Formula  Symmetry  Case  Method  Remark  Result  experimental value
cesium potassium chloride (Cs₂KCl₃)  #164  -  DFT (LDA)  doubtful: it includes the strain energy of another functional's geometry  heat of formation -2.11 eV/atom  -
silicon monophosphide (SiP)  #164  -  hybrid DFT (HSE06)  -  theoretical direct gap Eg,dir 2.642 eV  SiP (Cmc21): band gap 1.71 eV
potassium gold chloride (KAuCl₂)  #194  -  hybrid DFT (HSE06)  -  heat of formation -1.22 eV/atom  -
CaS  P63/mmc  -1% uniaxial strain along [11-20]  MACE-MPA-0 (machine-learned potential)  -  strain energy per atom 0.595 meV per atom; uniaxial tensile stress (negative in compression) -0.809 GPa  -
Ti₃Cu₂NiGaAl₂  #38  -  SevenNet-0 (machine-learned potential)  doubtful: it relaxed to a cell whose proportions differ from the given one's by over 8%  average volume per atom 14.4 Å³/atom  -
aluminum orthoniobate (AlNbO₄)  #65  -  hybrid DFT (HSE06)  -  theoretical electronic band gap 3.05 eV  -
Ti2ZnSn  P4/mmm  -  DFT (r2SCAN)  -  heat of formation -0.33 eV/atom  -
platinum rhodium silicide (PtRhSi)  #216  -  DFT (PBEsol)  -  average volume per atom 14.6 Å³/atom  -
lanthanum aluminum oxide (La₃AlO)  #221  lattice parameters set to La₃SnO values  AM05  doubtful  DOS near EF (about ±0.2 eV) 0.615 states/eV per atom  -
potassium sodium thorium sulfide (K₂Na₂ThS₄)  #12  -  r2SCAN+D4+SOC  -  average volume per atom 29.7 Å³/atom  -
yttrium scandium oxide (YScO₂)  #166  external pressure of 12 GPa  hybrid DFT (HSE06)  without LO-TO splitting  highest phonon wavenumber at q = 0 (without LO–TO splitting) 707 cm-1  -
rubidium cerium sulfide (RbCeS₂)  #166  +1.2% strain applied along the [11̄00] axis  DFT (r2SCAN)  -  theoretical electronic band gap 0.94 eV  -
intermetallic Sc₃Ru₂Ga  #123  -  HISS  -  average volume per atom 17.1 Å³/atom  -
HfV₂S₃Se₃  #156  lattice parameters set to HfSn₂S₃Se₃ values  PBEsol+SOC  -  magnetization M 0.25 μ_B/atom  -
intermetallic Nb₂Ni₃Co  #166  external pressure of 10 GPa  PET-MAD-S 1.6 (machine-learned potential)  -  average volume per atom 12.1 Å³/atom  -
francium silver copper selenide (FrAgCu₂Se₂)  #12  +2% biaxial strain parallel to (010), zero out-of-plane strain  DFT (PBEsol)  -  minimum optical phonon frequency ω_min at the Γ point (imaginary modes negative) 36.29 cm-1; average high-frequency dielectric constant 5.266; mean long-wavelength refractive index 2.295  -